First-principles data

tetragonal NbRuCo2 intermetallic [P4/mmm, no. 123] ([001]–[110] shear strain: +4.5%) was studied in hybrid DFT (HSE06) (remark: without LO-TO splitting), where its highest zone-center phonon equals 274 cm-1.
monoclinic Ga2Al3S8 (gallium aluminum sulfide) [C2/m, no. 12] was studied in MACE-MPA-0 (machine-learned potential) (remark: without LO-TO splitting), where its highest zone-center phonon equals 362 cm-1.
Within DFT (PBEsol), AlNbO4 [F-43m] (at 2 GPa) (remark: without LO-TO splitting) is found to have a highest zone-center phonon of 1060 cm-1.
tetragonal CuPtB2 (copper platinum boride) [I-4m2, no. 119] (P = 4.5 GPa) was studied in DFT (PBEsol) (remark: without LO-TO splitting), where its highest zone-center phonon equals 998 cm-1.
Measurements on Cu2O (Pn-3m) find a highest zone-centre phonon of 79 meV (Γ4- (Γ15-) mode). Within DFT (PBEsol), cubic Cu2O (copper oxide) [Fm-3m, no. 225] (remark: without LO-TO splitting) is found to have a highest zone-center phonon of 101 cm-1.
orthorhombic ordered Sn0.125Ge0.125Si0.75 [Pmm2, no. 25] (P = 4 GPa) was studied in DFT-LDA (remark: without LO-TO splitting), where its highest zone-center phonon equals 502 cm-1.
Within DFT (r2SCAN), CaMg2Bi2 [P-3m1] (remark: without LO-TO splitting) is found to have a highest zone-center phonon of 240 cm-1.
Within PET-OMat-S (machine-learned potential), orthorhombic Cd4BeSe2Te3 [Imm2, no. 44] (remark: without LO-TO splitting) is found to have a highest zone-center phonon of 425 cm-1.
rhombohedral LaAu2Al intermetallic [R-3m, no. 166] was studied in DFT-LDA (remark: without LO-TO splitting), where its highest zone-center phonon equals 277 cm-1.
Within PBEsol+D4, MgSe [P42/mnm] (remark: without LO-TO splitting) is found to have a highest zone-center phonon of 313 cm-1.
rhombohedral Cu2AlBiO6 (copper aluminum bismuth oxide) [R3, no. 146] was studied in MACE-MPA-0 (machine-learned potential) (remark: without LO-TO splitting), where its highest zone-center phonon equals 535 cm-1.
Ga2Al2As3Sb [C2] (-1% biaxial strain in the (001) plane) was studied in HISS (remark: without LO-TO splitting), where its highest zone-center phonon equals 373 cm-1.
tetragonal ordered BeS0.5Se0.5 [I-42d, no. 122] was studied in PET-OMat-S (machine-learned potential) (remark: without LO-TO splitting), where its highest zone-center phonon equals 623 cm-1.
PbCdSn2Se4 [P2/m] (-1.5% uniaxial strain along [100]) was studied in PET-MAD-S 1.6 (machine-learned potential) (remark: without LO-TO splitting), where its highest zone-center phonon equals 149 cm-1.
V5Mo2 [I4/mmm] (at 2.5 GPa) was studied in DFT (PBEsol) (remark: without LO-TO splitting), where its highest zone-center phonon equals 301 cm-1.
orthorhombic CrMo2Os6Si3 (chromium molybdenum osmium silicide) [Immm, no. 71] (fixed CrMo2Fe6Si3 cell) was studied in DFT (PBEsol) (remark: without LO-TO splitting), where its highest zone-center phonon equals 487 cm-1.
hexagonal Mn2N (manganese nitride) [P6_3/mmc, no. 194] (+3.6% isotropic strain within the (0001) plane) was studied in vdW-DF (remark: without LO-TO splitting), where its highest zone-center phonon equals 476 cm-1.
tetragonal Ba4GeP [P4/mmm, no. 123] ([110]–[001] shear strain: +5.4%) was studied in hybrid DFT (HSE06) (remark: without LO-TO splitting), where its highest zone-center phonon equals 187 cm-1.
Experiment gives ZnGeAs2 (I-42d) a highest zone-centre phonon of 276 cm⁻¹ (room-temperature micro-Raman). Within DFT (PBEsol), ZnGeAs2 [P-4m2] (remark: without LO-TO splitting) is found to have a highest zone-center phonon of 276 cm-1.
Within PET-OMat-S (machine-learned potential), orthorhombic Y2Ni2Ga intermetallic [Immm, no. 71] (-1.5% isotropic strain within the (001) plane) (remark: without LO-TO splitting) is found to have a highest zone-center phonon of 224 cm-1.
Within DFT (PBEsol), tetragonal Rh3Pt3Au2Zn4 intermetallic [I4/mmm, no. 139] (remark: without LO-TO splitting) is found to have a highest zone-center phonon of 245 cm-1.
Within hybrid DFT (HSE06), trigonal Y2HfAs3 (yttrium hafnium arsenide) [P-3m1, no. 164] (remark: without LO-TO splitting) is found to have a highest zone-center phonon of 227 cm-1.
Within PET-MAD-S 1.6 (machine-learned potential), trigonal In4NAs2P [P3m1, no. 156] (remark: without LO-TO splitting) is found to have a highest zone-center phonon of 516 cm-1.
Within DFT (PBEsol), tetragonal Ag5SnSb (silver tin antimonide) [P4/mmm, no. 123] (remark: without LO-TO splitting) is found to have a highest zone-center phonon of 159 cm-1.